{"formula": "CeRuAl", "sg": "P-62m", "xc": "r2SCAN meta-GGA", "magnetization M [μB/atom]": 0.0}
{"formula": "monoclinic barium strontium lead oxide Ba₂SrPb₂O₇", "sg": "Cm, no. 8", "xc": "r2SCAN meta-GGA", "cell volume per atom [Å³/atom]": 17}
{"formula": "monoclinic radium silver cadmium antimonide RaAg₂CdSb₂", "sg": "P2₁/m, no. 11", "xc": "r²SCAN+rVV10", "ρ [g cm⁻³]": 7.90, "signed distance to the hull of all other phases (positive above) [meV atom⁻¹]": 47, "cohesive energy Ec [eV atom⁻¹]": 2.93, "electronic DOS g(EF) [per eV per atom]": 0.21}
{"formula": "tetragonal nickel rhodium hydride Ni₄RhH₄", "sg": "I4/m, no. 87", "xc": "r2SCAN meta-GGA", "remark": "the magnetic order is undecided", "highest magnetic moment on any atom [μ_B]": 0.34, "magnetisation μ0M [T]": 0.29, "magnitude of the spin polarization at the Fermi level [%]": 60, "ferromagnetic stabilization energy relative to the lowest competing magnetic order [meV per magnetic atom]": 4}
{"formula": "tetragonal potassium strontium cobalt oxide KSrCo₂O₄", "sg": "I-4, no. 82", "xc": "r²SCAN+U", "calculated direct band gap [eV]": 0.95}
{"formula": "orthorhombic yttrium gallium silicide Y₃GaSi", "sg": "Pmc2₁, no. 26", "xc": "r2SCAN meta-GGA", "magnetization M [μB/atom]": 0.0}
{"formula": "monoclinic lead mercury bromide Pb₃Hg₂Br₆", "sg": "C2/m, no. 12", "xc": "r²SCAN+rVV10", "ΔEf [eV atom⁻¹]": -0.8}
{"formula": "trigonal lithium silver chromium oxide LiAgCr₂O₄", "sg": "P-3m1, no. 164", "xc": "r2SCAN meta-GGA", "cell volume per atom [Å³/atom]": 10}
{"formula": "orthorhombic lithium rhodium hydride Li₂RhH₇", "sg": "Fmm2, no. 42", "xc": "the learned potential PET-MAD, at its own relaxed structure and not DFT's", "equilibrium volume V0 from a machine-learned potential [Å³/atom]": 7.63, "E_f (MLIP) [eV atom⁻¹]": -0.274, "energy above competing phases from a machine-learned potential [meV atom⁻¹]": 40}
{"formula": "cubic Sr₈Rh₅ intermetallic", "sg": "Pm-3m, no. 221", "xc": "r2SCAN meta-GGA", "magnetization M [μB/atom]": 0.0}
{"formula": "hexagonal Lu₂Cu₃Al intermetallic", "sg": "P6₃/mmc, no. 194", "xc": "r2SCAN meta-GGA", "ΔEf [eV atom⁻¹]": -0.4}
{"formula": "trigonal lead zinc fluoride Pb₂ZnF₆", "sg": "P-3m1, no. 164", "xc": "PBE0", "calculated direct band gap [eV]": 6.54, "ρ [g cm⁻³]": 8.09, "signed distance to the hull of all other phases (positive above) [meV atom⁻¹]": 80}
{"formula": "NaTlFe2O6", "sg": "P21/m", "xc": "r²SCAN+U", "magnetization M [μB/atom]": 0.8}
{"formula": "tetragonal Fe₂Ir intermetallic", "sg": "I4/mmm, no. 139", "xc": "r2SCAN meta-GGA", "signed distance to the hull of all other phases (positive above) [meV atom⁻¹]": 10}
{"formula": "KH2AsO4", "sg": "Cc", "xc": "r²SCAN+rVV10", "calculated direct band gap [eV]": 4.90}
{"formula": "rhombohedral vanadium aluminum boride V₂AlB₆", "sg": "R-3m, no. 166", "xc": "DFT (PBE)", "magnetization M [μB/atom]": 0.0}
{"formula": "KLaEuF6", "sg": "P-6", "xc": "r2SCAN meta-GGA", "remark": "the magnetic order is undecided", "highest magnetic moment on any atom [μ_B]": 6.77, "magnetisation μ0M [T]": 0.60, "ferromagnetic stabilization energy relative to the lowest competing magnetic order [meV per magnetic atom]": 0.0}
{"formula": "tetragonal europium rhodium silicide EuRhSi", "sg": "P4/nmm, no. 129", "xc": "r2SCAN meta-GGA", "ΔEf [eV atom⁻¹]": -0.9}
{"formula": "monoclinic Li₂MgPd₃In₂ intermetallic", "sg": "Pm, no. 6", "xc": "r²SCAN+rVV10", "ΔEf [eV atom⁻¹]": -0.6}
{"formula": "orthorhombic YPb₂ intermetallic", "sg": "Cmcm, no. 63", "case": "(021) surface plane", "xc": "r2SCAN meta-GGA", "surface energy σ [J m-2]": 0.7}
{"formula": "orthorhombic scandium nickel germanide ScNiGe₃", "sg": "Cmmm, no. 65", "xc": "a learned potential, on a structure that the potential relaxed and DFT didn't", "MLIP-relaxed volume (no DFT relaxation) [Å³/atom]": 16.64, "MLIP formation energy (MLIP-relaxed structure, no DFT relaxation) [eV atom⁻¹]": -0.468, "ΔE_MLIP vs. competing phases (MLIP-relaxed, not DFT-relaxed) [meV atom⁻¹]": 47}
{"formula": "orthorhombic lithium manganese fluoride Li₂MnF₄", "sg": "Pmn2₁, no. 31", "xc": "DFT (PBE)", "magnetization M [μB/atom]": 0.0}
{"formula": "cubic BaRa₂TeO₆", "sg": "Fm-3m, no. 225", "xc": "r2SCAN meta-GGA", "ΔEf [eV atom⁻¹]": -2.4}
{"formula": "Li15Gd2Cu3", "sg": "P4/mmm", "xc": "DFT (PBE)", "magnetization M [μB/atom]": 0.0}
{"formula": "tetragonal radium aluminum oxide RaAl₂O₄", "sg": "I-4, no. 82", "xc": "r2SCAN meta-GGA", "magnetization M [μB/atom]": 0.0}
{"formula": "orthorhombic silver yttrium selenide AgYSe₂", "sg": "P2₁2₁2₁, no. 19", "xc": "r2SCAN meta-GGA", "magnetization M [μB/atom]": 0.0}
{"formula": "orthorhombic ScMnGa intermetallic", "sg": "Imma, no. 74", "xc": "r2SCAN meta-GGA", "ΔEf [eV atom⁻¹]": -0.5}
{"formula": "tetragonal YOBr", "sg": "P4/nmm, no. 129", "xc": "rev-vdW-DF2", "ΔEf [eV atom⁻¹]": -3.1}
{"formula": "Mg2TeS", "sg": "Pbam", "xc": "DFT (PBE)", "cell volume per atom [Å³/atom]": 29}
{"formula": "Cu2PO4F", "sg": "C2/c", "xc": "the learned potential PET-MAD, at its own relaxed structure and not DFT's", "volume V after geometry optimisation with a machine-learned force field [Å³/atom]": 11.39, "E_f (MLIP energies, MLIP-relaxed geometries) [eV atom⁻¹]": -1.567, "energy relative to competing phases from a machine-learning potential at its own optimized geometries [meV atom⁻¹]": 48}
{"formula": "AgBiTe2", "sg": "R-3m", "xc": "rev-vdW-DF2", "cell volume per atom [Å³/atom]": 29, "measured": "AgBiTe2 (P-3m1): volume 29.89 Å³/atom (diffraction)"}
{"formula": "orthorhombic strontium iron germanide SrFe₂Ge₂", "sg": "Pmmn, no. 59", "xc": "r2SCAN meta-GGA", "highest magnetic moment on any atom [μ_B]": 2.79, "magnetisation μ0M [T]": 0.00, "magnitude of the spin polarization at the Fermi level [%]": 0.0, "ferromagnetic stabilization energy relative to the lowest competing magnetic order [meV per magnetic atom]": -50.7}